TlAuF6 (P41212): calculated and measured properties

Volume: calculated: r²SCAN+rVV10 14 Å³/atom | expt.: 14.27 Å³/atom (diffraction)